Simulation summary

C15 ZrZn2 (Fd-3m) was studied in revTPSS, where its lattice constant a equals 7.289 Å. In experiments on ZrZn2 (Fd-3m), a = 7.396 Å (C15 Cu2Mg type).
KBaB5O9 (P21/c) was studied in DFT-r2SCAN, where its lattice constant a equals 6.704 Å, its lattice parameter b equals 14.549 Å, its c equals 8.502 Å and its unit-cell angle β equals 104.43 deg.
orthorhombic chromium(III) oxychloride (CrOCl) (Pmmn) was studied in r²SCAN0, where its lattice constant a equals 3.183 Å, its lattice parameter b equals 3.847 Å and its c equals 8.038 Å. Experimentally, it has a = 3.179 Å (on the paper's own axes).
Within r²SCAN+D4, rhombohedral gallium fluoride is found to have a lattice constant a of 4.886 Å and a c of 13.107 Å. As measured, it has a = 5, c = 12.97 Å (VF3 type).
Within OFR2, tetragonal Zr2Ag (I4/mmm) is found to have a lattice constant a of 3.247 Å and a c of 11.920 Å. Measurements on Zr2Ag (I4/mmm) find a = 3.246, c = 12.004 Å (X-ray powder diffraction).
tetragonal Cr5Ge3 (I4/mcm) was studied in r²SCAN+D3, where its lattice constant a equals 9.659 Å and its c equals 4.913 Å. When it is measured, a = 9.41, c = 4.783 Å (D8_m (W5Si3 type)).
red bronze KMo3O9 was studied in r²SCANh, where its lattice constant a equals 14.640 Å, its lattice parameter b equals 7.637 Å, its c equals 6.381 Å and its unit-cell angle β equals 92.64 deg.
Within BLYP, rhombohedral PtTe (R-3m) is found to have a lattice constant a of 4.075 Å and a c of 22.461 Å. In the lab, PtTe (R-3m) shows a = 3.958, c = 19.819 Å (295 K, powder X-ray diffraction).
Within r²SCAN-L, orthorhombic PrPt (Pnma) is found to have a lattice constant a of 7.431 Å, a lattice parameter b of 4.633 Å and a c of 5.775 Å.
Within PBE0, C40 VSi2 (P6422) is found to have a lattice constant a of 4.513 Å and a c of 6.294 Å. In experiments on it, a = 4.573 Å (hexagonal).
Within DFT-HSE06, antifluorite sodium selenide (Fm-3m) is found to have a lattice constant a of 6.795 Å. As measured, Na2Se (Fm-3m) has a = 6.823 Å (antifluorite).
rock salt strontium telluride was studied in rVV10, where its lattice constant a equals 6.724 Å. In the lab, SrTe (Fm-3m) shows a = 6.659 Å (rock-salt (B1)).
Within BEEF-vdW, orthorhombic TmAu3 (Pmmn) is found to have a lattice constant a of 5.053 Å, a lattice parameter b of 6.199 Å and a c of 5.175 Å. In experiments on it, a = 5.068, b = 6.03, c = 4.93 Å (diffraction, on the paper's own axes).
Within DFT-HSE06, tetragonal platinum(II) sulfide is found to have a lattice constant a of 3.507 Å and a c of 6.058 Å. In the lab, it shows a = 3.47, c = 6.1 Å (cooperite).
monoclinic KCu3S2 (C2/m) was studied in DFT-r2SCAN, where its lattice constant a equals 14.536 Å, its lattice parameter b equals 3.875 Å, its c equals 8.258 Å and its unit-cell angle β equals 113.05 deg. Measurements on KCu3S2 (C2/m) find a = 14.773, b = 3.946, c = 8.182 Å (single crystal, X-ray diffraction, on the paper's own axes).
Within DFT-r2SCAN, MoSi2-type Hf2Cu is found to have a lattice constant a of 3.155 Å and a c of 11.115 Å. Measurements on it find a = 3.164, c = 11.153 Å (C11b).
Within BLYP, Cs2AgBiCl6 double perovskite (Fm-3m) is found to have a lattice constant a of 11.202 Å. Experimentally, it has a = 10.777 Å (double perovskite).
orthoferrite TmFeO3 was studied in B3LYP, where its lattice constant a equals 5.584 Å, its lattice parameter b equals 7.653 Å and its c equals 5.252 Å. When it is measured, a = 5.576, b = 7.584, c = 5.251 Å (diffraction, on the paper's own axes).
hetaerolite (zinc manganite) was studied in revTPSS, where its lattice constant a equals 5.715 Å and its c equals 9.287 Å. Experiment gives it a = 8.087 Å (spinel, face-centred spinel cell).
Within DFT-r2SCAN, D-type erbium(III) sulfide is found to have a lattice constant a of 10.077 Å, a lattice parameter b of 3.975 Å, a c of 17.489 Å and a unit-cell angle β of 98.64 deg.
tetragonal Na3PS4 (P-421c) was studied in r²SCANh, where its lattice constant a equals 6.921 Å and its c equals 7.105 Å. Measurements on it find a = 6.952, c = 7.076 Å (tetragonal, diffraction).
Within DFT-PBEsol, Heusler Rh2CuSn is found to have a lattice constant a of 6.128 Å. Experimentally, it has a = 6.146 Å (Heusler).
Within AM05, orthorhombic europium(III) fluoride (EuF3) (Pnma) is found to have a lattice constant a of 6.575 Å, a lattice parameter b of 7.022 Å and a c of 4.414 Å. In the lab, it shows a = 6.623, b = 7.018, c = 4.396 Å (293 K, X-ray diffraction, on the paper's own axes).
Within PBE0, beta-Ga2Se3 (Cc) is found to have a lattice constant a of 6.738 Å, a lattice parameter b of 11.872 Å, a c of 6.692 Å and a unit-cell angle β of 108.47 deg. Measurements on it find a = 6.66 Å (diffraction structure determination, on the paper's own axes).